Task: estimate the SevenNet-l3i5+D3(BJ) (machine-learned potential) result for cubic CdTe(1 1 0) (film thickness 9.3 Å).
Answer: surface energy 0.3 J/m²

Task: estimate the DFT-LDA result for W2S5O in I4/mmm, No. 139.
Answer: formation energy -0.6 eV per atom

Task: estimate the DFT-LDA result for a sheet of BN in P-6m2 (2 layers).
Answer: cleavage energy 0.2 J/m²

Measurements on AlN (P63mc) find an ionisation energy of 9.5 eV (air-exposed epitaxial film, unchanged after sputter and anneal, synchrotron ARUPS).
Task: estimate the DFT-LDA result for 3C-AlN(1 1 0) (film thickness 18.5 Å).
Answer: ionization energy 5.9 eV

In experiments on Ti (P63/mmc), the work function is 4.33 eV.
Task: estimate the r²SCAN result for fcc Ti(0 0 1) (film thickness 6.1 Å).
Answer: work function 3.9 eV

Q: What does HSE06@PBE give for ZrPtSi in F-43m, No. 216?
A: The calculated band gap is 1.6 eV.

Task: estimate the GGA-PBEsol result for Hg4Mg3Zn3S4Te6 in Pm.
Answer: mean distance from Zn to its 4 nearest neighbours 2.588 Å and mean distance from Mg to its 4 nearest neighbours 2.709 Å

Task: estimate the GGA-PBE result for CrSi2(1 1 0) in I4/mmm, No. 139 (film thickness 8.7 Å) (remark: doubtful).
Answer: density of states within about 0.2 eV of the Fermi level 0.728 states/eV per atom

Task: estimate the GGA-PBEsol result for Mg3CdO4 in P-43m, No. 215.
Answer: electron effective mass 0.28 electron masses

Q: What does GGA-PBEsol give for Mn substituting for Fe (next to 8 Co and 4 Fe) in Fe2CoNi in P4/mmm (16.7% Mn)?
A: The density of states within about 0.4 eV of the Fermi level is 1.168 states/eV per atom, the spin polarisation near the Fermi level is -1.78 %, the net spin moment of the cell is 15.67 μB and the largest spin moment on one atom is 2.517 μB.

Q: What does GGA-PBEsol give for Pt_Ni (next to 2 Au, 6 In and 2 Ni) in NiAuIn2 in C2/m, No. 12 (11.1% Pt substitution)?
A: The lattice constant a is 10.85 Å, the lattice constant b is 9.043 Å, the lattice constant c is 5.455 Å, the mean distance from the doped site to its 10 nearest neighbours is 2.768 Å and the change in volume per atom is 0.977 %.

Task: estimate the r²SCAN result for Li_Ag in AgCuAl3 in P3m1, No. 156 (substitution level 1/6) (remark: doubtful).
Answer: substitution energy -0.1 eV